DFT results

Formula	Space group	System	Theory	Remark	Result	lab value
MoV2TaO6	R3	-	PBEsol+SOC	doubtful	total magnetic moment per atom 0.30 μ_B/atom	-
Ga2CuAgSe4	I-42m	-	GGA-PBEsol	-	elastic stiffness constant C44 32.32 GPa; Poisson's ratio νH in the Hill approximation 0.341; longitudinal sound speed in the polycrystalline material 4.117 km/s; S-wave velocity of the polycrystalline material 2.022 km/s; Debye temperature ΘD from the average sound velocity 238.2 K	-
VNIBr3	P-1	-	r2SCAN+D3(BJ)	doubtful: it relaxed to a cell whose proportions differ from the given one's by over 8%	volume 29.1 Å3/atom	-
Al2GaAs3	I-4m2	constrained to the GaAl2P3 lattice	HSE	-	calculated smallest direct gap 2.260 eV	-
NiNb2Si2	Immm	-	r²SCAN	-	softest optical mode frequency at q = 0 (negative if unstable) 123.7 cm⁻¹	-
BiO2	C2/c	-2.4% [100] uniaxial strain	PET-OMat-S (machine-learned potential)	-	volume 14.7 Å3/atom	unstrained BiO2 (C2/c): volume 13.98 Å³/atom (diffraction)
SnPbZn2SeTe3	Pm	-	HSE	-	mean Zn-site bond distance (CN = 4) 2.629 Å	-
Al3NiTa2	P6_3/mmc	at p = 10 GPa	SOGGA	-	volume 13.7 Å3/atom	-
AgKGeCl6	F-43m	-	mTASK	-	average electron effective mass 0.67 m0	-
FeN2	Pnnm	-	HSE	-	total magnetic moment per atom 0.00 μ_B/atom	-
ZrPt2	Immm	on the lattice of NbPt2	HSEsol	without LO-TO splitting	maximum zone-center phonon frequency (no LO-TO splitting) 220 cm⁻¹	-
AlAgSiSe4	I-4	-	GGA-PBEsol	-	elastic stiffness constant C33 56.07 GPa; elastic stiffness constant C44 29.63 GPa; maximum zone-centre phonon frequency ω_max of the modelled cell 414.4 cm⁻¹; Poisson's ratio νH in the Hill approximation 0.270; longitudinal sound speed in the polycrystalline material 3.715 km/s; S-wave velocity of the polycrystalline material 2.085 km/s	-